Calculated properties

Crystal & Symmetry & Case & Method & Remark & Result & experiment \\
\hline
V4Cr3Ga & P4/mmm & neutral Cr-on-Ga antisite, 32-atom cell & LDA & - & average DOS within approximately ±0.4 eV of the Fermi level 0.949 states/eV per atom & - \\
gamma2-Mn5Al8 & R3m & In substituting for Al (next to 8 Al and 3 Mn), 1 in 16 & HSEsol & - & average DOS within approximately ±0.4 eV of the Fermi level 0.363 states/eV per atom; spin polarisation in the vicinity of the Fermi level -21.40 %; total magnetization of the cell 34.59 Bohr magnetons; highest spin magnetic moment among all atomic sites 3.983 Bohr magnetons & - \\
Hf2TaGe2 & P4/mbm & neutral Ta vacancy, 30-atom cell & BLYP & - & average DOS within approximately ±0.4 eV of the Fermi level 0.487 states/eV per atom & - \\
Fe$_3$GeTe$_2$ & P6$_3$/mmc, No. 194 & - & LDA & - & average DOS within approximately ±0.4 eV of the Fermi level 0.674 states/eV per atom; spin polarisation in the vicinity of the Fermi level -10.47 %; highest spin magnetic moment among all atomic sites 2.667 Bohr magnetons & ordered moment 1.625 μB (for Fe, saturation moment per Fe at 0 K) \\
Ba3ScRu2O9 & P-3m1 & Ca substituting for Ba (site 1 of 2), 1 in 6 & WC & - & average DOS within approximately ±0.4 eV of the Fermi level 0.506 states/eV per atom; total magnetization of the cell 0.001 Bohr magnetons; highest spin magnetic moment among all atomic sites 1.169 Bohr magnetons & - \\
Ca4Ag3Bi & R-3m & neutral Ca vacancy (next to 7 Ag, 1 Bi and 6 Ca), 32-atom cell & TM & - & average DOS within approximately ±0.4 eV of the Fermi level 0.482 states/eV per atom & - \\
WHfTeS$_3$ & Cm, No. 8 & - & HSE06 & - & average DOS within approximately ±0.4 eV of the Fermi level 0.376 states/eV per atom & - \\
La$_2$RhSi$_3$ & P6/mmm, No. 191 & - & AM05 & - & average DOS within approximately ±0.4 eV of the Fermi level 0.482 states/eV per atom & - \\
TaV$_2$SnS$_8$ & P2/m, No. 10 & In-for-vanadium substitution (site 2 of 2), 1 in 4 & rVV10 & - & average DOS within approximately ±0.4 eV of the Fermi level 0.431 states/eV per atom; spin polarisation in the vicinity of the Fermi level 59.91 %; total magnetization of the cell 3.49 Bohr magnetons; highest spin magnetic moment among all atomic sites 1.443 Bohr magnetons & - \\
FePd$_7$ & Fm$\bar{3}$m, No. 225 & neutral N interstitial, 32-atom cell & vdW-DF-C09 & - & average DOS within approximately ±0.4 eV of the Fermi level 1.226 states/eV per atom; spin polarisation in the vicinity of the Fermi level -26.52 %; total magnetization of the cell 19.15 Bohr magnetons; highest spin magnetic moment among all atomic sites 3.409 Bohr magnetons & - \\
Pd$_2$AgSn$_4$ & R$\bar{3}$m, No. 166 & As-for-Sn substitution (10-fold site), 1 in 16 & PBEsol & - & average DOS within approximately ±0.4 eV of the Fermi level 0.383 states/eV per atom & - \\
Pt$_3$Al & I4/mcm, No. 140 & - & PBEsol & - & average DOS within approximately ±0.4 eV of the Fermi level 0.518 states/eV per atom & - \\
AlB2-type TiB$_2$ & - & Pb-for-Ti substitution, 1 in 8 & BLYP & - & average DOS within approximately ±0.4 eV of the Fermi level 0.246 states/eV per atom & - \\
PdAu$_9$Ag$_2$ & P4/mmm, No. 123 & neutral Ag vacancy, 24-atom cell & HSEsol & - & average DOS within approximately ±0.4 eV of the Fermi level 0.253 states/eV per atom & - \\
V$_4$AuC$_3$ & P6$_3$/mmc, No. 194 & Ni-for-Au substitution, 25% Ni & MS-B86bl & - & average DOS within approximately ±0.4 eV of the Fermi level 0.580 states/eV per atom & - \\
Ta$_2$VMoC$_2$ & P3m1, No. 156 & neutral native Mo interstitial, 24-atom cell & HSE06 & - & average DOS within approximately ±0.4 eV of the Fermi level 0.360 states/eV per atom & - \\
Ba2Pd6SiP & R-3m & neutral P interstitial, 30-atom cell & r2SCAN & - & average DOS within approximately ±0.4 eV of the Fermi level 0.329 states/eV per atom & - \\
LaZrSi & P4/nmm & - & LAK & - & average DOS within approximately ±0.4 eV of the Fermi level 1.029 states/eV per atom & - \\
Ni$_3$Cu$_4$ & I4/mmm, No. 139 & neutral H interstitial, 35-atom cell & PBEsol & - & average DOS within approximately ±0.4 eV of the Fermi level 0.986 states/eV per atom; spin polarisation in the vicinity of the Fermi level -16.15 %; total magnetization of the cell 2.808 Bohr magnetons; highest spin magnetic moment among all atomic sites 0.344 Bohr magnetons & - \\
Hf5ZrN5 & C2/m & - & HSEsol & - & average DOS within approximately ±0.4 eV of the Fermi level 0.289 states/eV per atom & - \\
Ni$_2$B & Fm$\bar{3}$m, No. 225 & - & MS-PBEl & - & average DOS within approximately ±0.4 eV of the Fermi level 0.399 states/eV per atom & - \\
ScZr$_{12}$Zn$_3$ & P4/mmm, No. 123 & W-for-Zr substitution (site 3 of 5), 1 in 24 & r2SCAN+SOC & - & average DOS within approximately ±0.4 eV of the Fermi level 1.026 states/eV per atom & - \\
Sn$_3$Sb$_2$Se$_6$ & P$\bar{3}$1m, No. 162 & - & HSE06 & doubtful & average DOS within approximately ±0.4 eV of the Fermi level 0.103 states/eV per atom & - \\
MnFe$_3$Ni$_8$ & C2, No. 5 & Co-for-Fe substitution (next to 12 Ni), 1 in 12 & r2SCAN & - & average DOS within approximately ±0.4 eV of the Fermi level 0.659 states/eV per atom; spin polarisation in the vicinity of the Fermi level -57.01 %; total magnetization of the cell 71.85 Bohr magnetons; highest spin magnetic moment among all atomic sites 3.630 Bohr magnetons & - \\
purple plague (AuAl$_2$) & - & Ga-for-Au substitution, 12.5% Ga & vdW-DF3-opt2 & - & average DOS within approximately ±0.4 eV of the Fermi level 0.262 states/eV per atom & - \\
Mo$_{10}$Si$_5$P & C2, No. 5 & neutral Si-on-Mo antisite (6-fold site), 32-atom cell & LDA & - & average DOS within approximately ±0.4 eV of the Fermi level 0.722 states/eV per atom & - \\
Ca$_3$Mg$_2$Ga & C2/m, No. 12 & - & LDA & - & average DOS within approximately ±0.4 eV of the Fermi level 0.707 states/eV per atom & - \\
CaAu & Cmcm, No. 63 & - & PBEsol & - & average DOS within approximately ±0.4 eV of the Fermi level 0.508 states/eV per atom & - \\
MoSn$_5$ & I4/mcm, No. 140 & neutral Sn-on-Mo antisite, 24-atom cell & HSE06 & - & average DOS within approximately ±0.4 eV of the Fermi level 0.364 states/eV per atom & - \\
L21 NbRu$_2$Al & - & Mg-for-Al substitution, 1 in 8 & r2SCAN & - & average DOS within approximately ±0.4 eV of the Fermi level 0.245 states/eV per atom & - \\
Ni$_2$In$_3$ & P$\bar{3}$m1, No. 164 & Ir-for-In substitution (6-fold site), 1 in 18 & PBEsol & - & average DOS within approximately ±0.4 eV of the Fermi level 0.491 states/eV per atom & - \\
Ti$_6$PdBi & Pm$\bar{3}$, No. 200 & Ge-for-Bi substitution, 1 in 4 & r2SCAN & - & average DOS within approximately ±0.4 eV of the Fermi level 1.042 states/eV per atom & - \\